Simulation summary

| crystal | symmetry | case | theory | remark | result | expt. |
|---|---|---|---|---|---|---|
| NaCrSe2 | R-3m | +1.5% uniaxial strain along [1-100] | PBEsol | - | net spin moment 0.75 μB/atom | unstrained NaCrSe2 (R-3m): saturation moment per atom = 0.75 μB (single crystal, in a saturating field, 2 K, SQUID magnetometry) |
| In$_2$CuSn | C2/m | pressurized to 2 GPa | PBEsol | - | near-Fermi-level density of states (DOS, window half-width ≈ 0.2 eV) 0.382 states/eV per atom; mean Fermi velocity ⟨v$_F$⟩ 11.21 10⁵ m/s | - |
| Si4Ge3C | P-43m | - | GFN1-xTB (tight binding) | - | V/N 19.5 Å3/atom | - |
| Ge7Si | P3m1 | +3% biaxial strain in the (0001) plane | PET-MAD-S 1.6 (machine-learned potential) | - | energy relative to the unstrained structure 17.62 meV atom⁻¹; avg. in-plane stress (+ = tension) 3.963 GPa | - |
| Tl$_3$SbTe$_3$ | R3m | shear strain of +3% between the [1-100] and [0001] directions | PBE | - | calculated minimum direct band gap 0.642 eV | - |
| AuInTe$_2$ | - | sheet | PET-OMAD-S (machine-learned potential) | without LO-TO splitting | top zone-centre optical mode 180 cm^-1 | - |
| In$_6$P$_5$Sb | Cm | under uniaxial strain of +1% in the [100] direction, other dimensions fixed | PBEsol | - | energy relative to the unstrained structure 0.757 meV atom⁻¹; longitudinal stress in uniaxial tension (+) or compression (−) 0.897 GPa | - |
| Li$_2$CoRhO$_4$ | C2/m | (100) biaxial strain, ε = -0.5% | PET-OMat-S (machine-learned potential) | - | energy relative to the unstrained structure 0.482 meV atom⁻¹; avg. in-plane stress (+ = tension) -1.690 GPa | - |
| TiHf2NbC4 | C2/m | -0.8% biaxial strain in the (100) plane | PET-OMat-S (machine-learned potential) | - | energy relative to the unstrained structure 2.337 meV atom⁻¹; avg. in-plane stress (+ = tension) -4.088 GPa | - |
| ordered CdS$_{0.4}$Se$_{0.2}$Te$_{0.4}$ | R3m | under uniaxial strain of -1.5% in the [0001] direction | LDA | - | energy relative to the unstrained structure 1.206 meV atom⁻¹; longitudinal stress in uniaxial tension (+) or compression (−) -0.895 GPa | - |
| ZnTe | P6$_4$22 | (0001) biaxial strain, ε = +0.75% | PBEsol | - | minimum optical phonon frequency ω$_{min}$ at the Γ point (imaginary modes negative) 52.20 cm^-1 | - |
| rock-salt LiCl | Fm-3m | - | HSE06@PBE | - | calculated minimum direct band gap 7.765 eV | optical gap = 8.6 eV (lowest absorption peak) |
| MnFe$_2$Co | Pmmm | under uniaxial strain of -1.5% in the [100] direction | MEAM (force field) | - | energy relative to the unstrained structure 0.806 meV atom⁻¹; longitudinal stress in uniaxial tension (+) or compression (−) -1.515 GPa | - |
| Ti$_2$Au | I4/mmm | pressurized to 1.5 GPa | PBE | - | mean Fermi velocity ⟨v$_F$⟩ 3.602 10⁵ m/s | - |
| ordered PtGe$_{0.25}$Si$_{0.75}$ | R3m | - | r²SCAN | - | E$_f$ -0.48 eV per atom | - |
| ilmenite-type MgSnO$_3$ | R-3 | pressurized to 3 GPa | PBEsol | - | calculated minimum direct band gap 3.007 eV | - |
| ZnSnO$_3$ | R3c | (0001) biaxial strain, ε = +1% | PBE | doubtful | low-frequency dielectric constant 19.0 | - |
| Nb$_2$Se$_3$ | P2$_1$/m | (001) biaxial strain, ε = -1.5% | PBE | - | calculated electronic band gap 0.00 eV | unstrained Nb2Se3 (P21/m): band gap = 0 eV (a metal, no gap) |
| LiAg2Pb | Fm-3m | - | r²SCAN | - | E$_f$ -0.12 eV per atom | - |
| ordered In$_{0.75}$Al$_{0.25}$Sb | Pm | - | r²SCAN | - | direction-averaged hole mass m$_h$ (harmonic mean) 0.083 m_0 | - |
| HfMnPb$_2$Si$_2$ | C2/m | - | SCAN | doubtful: it includes the strain energy of another functional's geometry | E$_f$ 0.18 eV per atom | - |
| Ta$_2$O$_5$ | Pmmn | - | mBJ | - | electron effective mass m* 0.56 m_0 | - |
| HfZrCrN$_3$ | Imm2 | pressurized to 6 GPa | PBEsol | doubtful | lattice parameter a 3.006 angstrom; b 3.523 angstrom; unit-cell edge length c 11.83 angstrom; volumetric mass density 9.647 g/cc; mean NN distance 1.970 angstrom; shortest Cr–neighbor distance in the first coordination shell 1.761 angstrom | - |
| pyrophanite (MnTiO$_3$) | - | (0001) biaxial strain, ε = -1.5% | r²SCAN | - | strain perpendicular to the (0001) plane 1.340 % | - |
| Hg2SSe | R-3m | on the lattice of Pb2SSe | WC | - | near-Fermi-level density of states (DOS, window half-width ≈ 0.2 eV) 0.598 states/eV per atom; mean Fermi velocity ⟨v$_F$⟩ 4.013 10⁵ m/s | - |
| ScAlGaN3 | C2/c | - | r²SCAN | - | electron effective mass m* 0.56 m_0 | - |
| VSnS$_4$ | C2/m | - | LDA | doubtful | V/N 18.6 Å3/atom | - |
| aluminum chloride (AlCl3) | - | two-dimensional crystal, +2% in-plane biaxial strain | HSE06@PBE | - | electron affinity 2.27 eV | - |
| CoPtNi$_2$Si$_4$ | P2$_1$/m | (001) biaxial strain, ε = +1.6% | SevenNet-0 (machine-learned potential) | - | energy relative to the unstrained structure 3.646 meV atom⁻¹; avg. in-plane stress (+ = tension) 2.809 GPa | - |
| ordered Mg$_{0.5}$Zn$_{0.5}$Ga$_2$O$_4$ | F-43m | keeping the MgZnAl$_4$O$_8$ lattice | PBE | - | calculated electronic band gap 3.64 eV | unstrained Mg0.5Zn0.5Ga2O4 (alloy, spinel, Fd-3m): optical gap = 4.75 eV (single crystal, pseudo-direct, optical absorption) |
| TaNbC | P3m1 | - | LDA | - | near-Fermi-level density of states (DOS, window half-width ≈ 0.2 eV) 0.290 states/eV per atom; mean Fermi velocity ⟨v$_F$⟩ 3.271 10⁵ m/s | - |
| CuAl$_3$ | P4/mmm | - | MACE-MPA-0 (machine-learned potential) | - | V/N 15.1 Å3/atom | - |